Computed values

HSE06 run on cubic MgSiO₃ (Pm-3m, no. 221) finished: theoretical band gap = 4.36 eV; vs experimental value: MgSiO3 (enstatite, Pbca): band gap 8.8 eV (300 K, normal-incidence specular reflectance)
r2SCAN, for the best-conducting or the mean polarisation run on orthorhombic GaNb₆C₄ (Cmcm, no. 63) (remark: above a zero of ε1 at 0.42 eV that is too damped to count) finished: lowest plasmon resonance energy (max-conductivity or avg. polarization) = 21.94 eV
r2SCAN run on cubic SnCd₆O₈ (Fm-3m, no. 225) finished: net spin moment = 0.00 μB per atom
r2SCAN run on Au2InGa (Pmmn) finished: avg. imaginary dielectric constant from band-to-band transitions (800–2500 nm) = 32.5, average C_abs/V of a small sphere in water (λ = 700–1350 nm) = 3.5 μm² per μm³, average C_abs/V of a small sphere in water (λ = 400–700 nm) = 9.5 μm² per μm³
r2SCAN run on orthorhombic Al₄Cu₂LaSi (Pmm2, no. 25) finished: rigidity modulus = 60 GPa, Young's modulus E = 149 GPa
r2SCAN run on Fe6CoGe (R-3m) finished: maximum on-site magnetic moment = 2.86 Bohr magnetons, saturation magnetic polarisation Js = 2.12 T, Fermi-level spin polarization magnitude = 21 %, lowest energy among non-FM spin configurations, referenced to FM = 161 meV per magnetic atom
full matrix elements in PBEsol, on HSE06's bands run on defect chalcopyrite ZnGa2Te4 (I-4) finished: hole mobility calculated with full matrix elements = 140 cm² V⁻¹ s⁻¹
r2SCAN run on tetragonal Al₄Ni₁₅V (P4/mmm, no. 123) finished: rigidity modulus = 107 GPa, Young's modulus E = 274 GPa
HSE06+D3 run on orthorhombic Rb₂S (Pnma, no. 62) finished: formation energy = -1.23 eV atom⁻¹; vs experimental value: Rb2S (Fm-3m): formation enthalpy -362 kJ/mol (298 K, thermochemical tables)
Boltzmann equation in r2SCAN+D4 run on rhombohedral GaTe (R3m, no. 160) finished: relative coherence contribution to the lattice thermal conductivity at room temperature (BTE, r2SCAN) = 0.16 %, average lattice thermal conductivity at room temperature (r2SCAN+rVV10) = 12.7 W/m·K, mean fractional phonon linewidth at room temperature from r²SCAN Boltzmann transport calculations = 0.62 %, lattice thermal conductivity along the least conductive direction at room temperature (BTE, r2SCAN) = 1.37 W/m·K, lattice thermal conductivity anisotropy ratio κ_max/κ_min at room temperature (BTE, r2SCAN) = 13.41; vs experimental value: GaTe (C2/m): thermal conductivity 8 W/(m K) (single crystal, 300 K, laser flash)
r2SCAN run on gamma-NaBH₄ finished: average volume per atom = 8.9 Å3/atom
r2SCAN run on orthorhombic CuZr₃C (Cmcm, no. 63) finished: density ρ = 6.75 g/cm³, E_hull (compound itself excluded from the hull) = -9 meV per atom, E_coh = 6.24 eV atom⁻¹, D(EF) = 0.49 per eV per atom